Computed values

Hg2SSe [R-3m] by PBE (remark: doubtful) -> E_form 0.0 eV atom⁻¹
cobalt nickel silicide CoNi4Si10 [R-3m] by LDA -> electronic DOS in a window of about ±0.4 eV centered on the Fermi energy 0.225 states/eV per atom
lanthanum bismuth scandium oxide LaBiSc2O6 [P4/mmm] by r²SCAN -> conduction-band effective mass 0.79 mₑ
rutile germania, (001)-plane biaxial strain: -3%, cell clamped out of plane by GW (G0W0@PBE) -> calculated minimum direct band gap 3.992 eV; vs lab value: unstrained GeO2 (rutile, P42/mnm): band gap = 4.6 eV (single crystal, spectroscopic ellipsometry)
LiSbS2 [C2/c] by SevenNet-0 (machine-learned potential) -> average volume per atom 22 Å3/atom
barium aluminum silicide BaAl2Si2 [Pnma], under biaxial strain of -2.25% in the (001) plane by LDA -> electronic DOS in a window of about ±0.4 eV centered on the Fermi energy 0.158 states/eV per atom
ReVS2Se2 [P3m1] by LDA -> magnetic moment per atom 0.0 μB per atom
Cd2MnO4 [Fmmm] by PBE -> largest local magnetic moment (spin contribution) 2.667 μ_B